Compound, Symmetry, System, Method, Computed band gap [eV], experiment
Ga2Al2P3Sb, R3m, +2.25% shear strain between [0001] and [1-100], evGW@r2SCAN, 1.29, -
Sn3PtS6Se2, P3m1, +2.4% uniaxial strain along [11-20], HSE06+D3(BJ), 0.75, -
Hf2RhAu3 intermetallic, #99, under uniaxial strain of -1% in the [110] direction, LDA, 0.00, -
Ti2NbPd intermetallic, #225, -, HSE06, 0.00, -
chalcopyrite zinc tin diarsenide, #122, -, PBEsol+D3, 0.00, band gap 0.7 eV
Ta2AlC MAX phase, -, -, HSE03, 0.00, "band gap 0 eV (211 MAX phase, a metal, no gap)"
V6Mo3MnCr2, Cmmm, -, AM05, 0.00, -
Ba2Mg3Ga intermetallic, #166, -, HSEsol, 0.00, -
Si5C3SnGe, Cm, -, HSE06, 0.00, -
V2W intermetallic, #139, in the Ta2W lattice, HSE06, 0.00, -
In3GaP3As, #6, ε_biax = -0.75% in the (001) plane, PBEsol, 0.41, -
sodium lanthanum ruthenium hydride NaLaRuH6, #216, [001]–[110] shear strain: +6.75%, r2SCAN, 2.61, -
aluminum lead oxide AlPbO3, #162, -, DSH+SOC, 1.64, -
lanthanum palladium zinc silicide LaPdZnSi2, #119, in the LaPdZnGe2 lattice, HSE06, 0.00, -
magnesium lithium indium selenide Mg2LiInSe4, #8, -, WC, 1.23, -
Mg2HgZn3O6, P3m1, -, CAM-B3LYP, 4.06, -
magnesium cadmium selenide MgCdSe2, #115, ε_biax = -3.6% in the (001) plane, HSEsol, 2.30, -
Ti2MoAl3, P2/m, -, N12, 0.00, -
PbGeSi3, #160, in the SnGeSi3 lattice, HISS, 0.00, -
indium gallium aluminum oxide InGa2AlO6, #148, -, HSE06, 4.41, -
β-magnesium diphosphate, #12, -, HSE06, 7.49, -
gamma-tellurium(IV) oxide, -, "ε = -3.6% along [100], all other strain components zero", HSE06, 4.23, "unstrained TeO2 (α, P41212): optical gap 3.75 eV"
CdZnSSe, #156, -, r2SCAN, 1.66, "Cd0.5Zn0.5S0.5Se0.5 (wurtzite, P63mc): band gap 2.43 eV (film, 300 K, optical transmission)"
SiGe, #156, "(0001) plane strained biaxially by +4.5%, remaining dimensions unchanged", M05-2X, 2.09, "Si0.5Ge0.5 (alloy, amorphous): optical gap 1.43 eV (film, hydrogenated a-Si,Ge:H, about 50 at.% Ge, magnetron sputtered, Tauc plot)"